[r2SCAN] Ag3VSe4 (P-43m, No. 215) (remark: doubtful): average κL at 300 K = 1.302 W/(m K), isotropic average of the lattice thermal conductivity tensor at 300 K in the absence of isotopic disorder = 1.304 W/(m K)
[GW (G₀W₀@HSE06)] In3Ga2P2Sb3 (C2, No. 5), (010) in-plane biaxial strain of +1.6%: calculated lowest direct bandgap = 0.822 eV
[optB88-vdW] MgCdMo2N4 (P-3m1, No. 164): N(E) within ~0.2 eV of EF = 0.077 states/eV per atom
[r2SCAN+rVV10] HfSnS2Se2 (Pm) (remark: without LO-TO splitting): highest Γ-point phonon frequency = 316 cm-1
[mBEEF] NaCuF2 (R-3m, No. 166): mean atomic volume = 14.4 Å^3/atom
[HISS] Sn3S5Se (P3m1), on the lattice of V3S5Se: calculated VBM–CBM gap = 0.00 eV
[PBEsol] CaZnSn (P63mc, No. 186), under 0.5 GPa: frequency of the lowest Γ-point optical mode (negative values denote imaginary frequencies) = 90.87 cm-1
[r2SCAN+D3(BJ)-ATM] CaS3 (calcium trisulfide) (Aea2, No. 41), (001) in-plane biaxial strain of -2.25%: frequency of the lowest Γ-point optical mode (negative values denote imaginary frequencies) = 49.31 cm-1
[HSE06] Hg4MgSe4Te (Imm2, No. 44): calculated VBM–CBM gap = 0.34 eV
[r2SCAN] TiNb2CoIr2Al6 (Cmmm): E_f = -0.65 eV/atom
[PBEsol] Ba2Ag6AlGa3 (P-6m2, No. 187): bulk modulus B = 66 GPa
[PET-MAD-S 1.6 (machine-learned potential)] beta-magnesium silicide (remark: without LO-TO splitting): highest Γ-point phonon frequency = 283 cm-1 [experiment: highest zone-centre phonon = 266.9 cm⁻¹ (300 K, infrared-active TO mode)]